Task: estimate the r2SCAN meta-GGA result for a (310) slab of Mn-Pt compound Mn$_{3}$Pt$_{7}$ in No. 12.
Answer: surface energy γ 1.85 J m-2

Q: What does RPBE give for a (10$\bar{1}$10) slab of Ti$_{5}$CN$_{4}$ in No. 166 (remark: on (1 0 −1 10), next to C and Ti)?
A: The activation barrier E$_{a}$ for dissociating gaseous H$_{2}$ on the surface, calculated with the RPBE functional is 0.78 eV, the DFT-RPBE transition state energy for dissociative chemisorption of H$_{2}$ is 0.78 eV and the final-state energy E$_{FS}$ for H$_{2}$ dissociation (adjacent fragments, RPBE) is 0.70 eV.

Experimentally, MnAl (phase not stated) has a saturation magnetisation of 0.704 T. Experimentally, MnAl (τ, P4/mmm) has an ordered moment of 1.94 μB (for Mn).
Q: What does r2SCAN meta-GGA give for L10 MnAl?
A: The maximum magnetic moment on an individual atom is 3.16 Bohr magnetons, the magnetisation μ$_{0M}$ is 0.00 T, the absolute spin polarisation at the Fermi level is 0.00 % and the FM stabilisation energy against the most favourable competing order is -47.6 meV per magnetic atom.

Task: estimate the r2SCAN+rVV10 result for the gold silicide AuSi in No. 62.
Answer: average volume per atom 18.5 Å³/atom

Task: estimate the r2SCAN meta-GGA result for the hafnium titanium nitride Hf$_{2}$Ti$_{2}$N$_{3}$ in No. 12.
Answer: enthalpy of formation -1.75 eV atom⁻¹

Task: estimate the r2SCAN+rVV10 result for the bismuth gallium oxide Bi$_{3}$GaO$_{6}$ in No. 36.
Answer: net magnetization 0.00 μ_B/atom

Task: estimate the r2SCAN+U result for the calcium tantalum molybdenum oxide Ca$_{2}$TaMoO$_{6}$ in No. 11.
Answer: mass per unit volume 6.14 g/cm^3 and E$_{hull}$ (compound itself excluded from the hull) -13 meV per atom

Q: What does r2SCAN meta-GGA give for the titanium oxide TiO$_{2}$ in No. 227?
A: The net magnetization is 0.00 μ_B/atom.

Task: estimate the r2SCAN meta-GGA result for a (111) slab of Np-In compound NpIn$_{3}$ in No. 221 (remark: on (111), with the saddle 0.04 eV below the gas).
Answer: energy barrier for dissociating gaseous H$_{2}$O on the surface (r²SCAN) 0.00 eV

Q: What does r2SCAN meta-GGA give for Li2CuGe in F-43m?
A: The mass per unit volume is 4.83 g/cm^3, the E$_{hull}$ (compound itself excluded from the hull) is -24 meV per atom, the cohesive energy E$_{c}$ is 3.06 eV atom⁻¹ and the total DOS at the Fermi energy is 0.25 per eV per atom.

Task: estimate the r2SCAN meta-GGA result for TmRuSn2 in Cmcm.
Answer: average volume per atom 21.2 Å³/atom

Q: What does r2SCAN meta-GGA give for the Zr-Pd-In compound Zr$_{8}$Pd$_{3}$In in No. 123?
A: The bulk modulus is 120 GPa.

Task: estimate the r2SCAN meta-GGA result for the (010) surface of Ta3AlC in Cmcm.
Answer: surface energy γ 2.61 J m-2

Task: estimate the r2SCAN+rVV10 result for the yttrium copper telluride Y$_{7}$Cu$_{2}$Te$_{2}$ in No. 44.
Answer: mass per unit volume 5.63 g/cm^3, E$_{hull}$ (compound itself excluded from the hull) -7 meV per atom, cohesive energy E$_{c}$ 4.65 eV atom⁻¹ and total DOS at the Fermi energy 0.63 per eV per atom

Q: What does r2SCAN meta-GGA give for the barium ruthenium oxide Ba$_{3}$Ru$_{2}$O$_{9}$ in No. 167?
A: The reaction energy for O$_{2}$ evolution is 1.05 eV per molecule and the first-step weight loss due to O$_{2}$ release is 1.5 %.

Q: What does r2SCAN+rVV10 give for a (201) slab of Be$_{2}$Sn$_{2}$AsP$_{3}$ in No. 5?
A: The surface energy γ is 1.16 J m-2.

As measured, GaN (P63mc) has a formation enthalpy of -100 kJ/mol.
Task: estimate the r2SCAN meta-GGA result for wurtzite GaN.
Answer: enthalpy of formation -0.63 eV atom⁻¹

Q: What does r2SCAN meta-GGA give for the strontium zinc sulfide Sr$_{7}$Zn$_{2}$S$_{8}$ in No. 166 (without spin polarization)?
A: The calculated band gap E$_{g}$ is 0.43 eV.

Task: estimate the r2SCAN meta-GGA result for Co2Ni in I4/mmm.
Answer: average volume per atom 10.7 Å³/atom

Task: estimate the the study of adsorption in HSE06+D4 (starting from r2SCAN's structures) result for a (100) slab of Sr-Rh-Al compound SrRh$_{2}$Al$_{3}$ in No. 63.
Answer: HSE06+D4 adsorption energy of hydrogen -0.44 eV, HSE06+D4 adsorption energy of sulfur -2.85 eV and E$_{ads}$(H) − E$_{ads}$(S) (HSE06+D4) 2.41 eV

Task: estimate the HSE06 hybrid DFT result for CuGePS in No. 160.
Answer: calculated band gap E$_{g}$ 0.64 eV

Q: What does r2SCAN meta-GGA give for Ag2SnTe2S in Cc?
A: The mass per unit volume is 5.68 g/cm^3, the E$_{hull}$ (compound itself excluded from the hull) is 26 meV per atom and the cohesive energy E$_{c}$ is 2.95 eV atom⁻¹.

Task: estimate the DFT (PBEsol) result for the zirconium nickel nitride Zr$_{4}$Ni$_{2}$N in No. 227.
Answer: modulus of rigidity (G) 70 GPa and tensile modulus 183 GPa

Q: What does r2SCAN meta-GGA give for the Co-Al compound CoAl$_{2}$ in No. 227?
A: The current spin polarisation (positive for majority spin) is 0.00 %, the lowest plasma frequency ω$_{p}$ along any direction is 3.56 eV, the intraband plasma frequency maximised over crystal directions is 3.56 eV, the ρ × λ is 14.3 10⁻¹⁶ Ω m², the resistivity times electron mean free path along the axis where the product is smallest is 14.3 10⁻¹⁶ Ω m² and the resistivity × electron MFP, worst axis is 14.3 10⁻¹⁶ Ω m².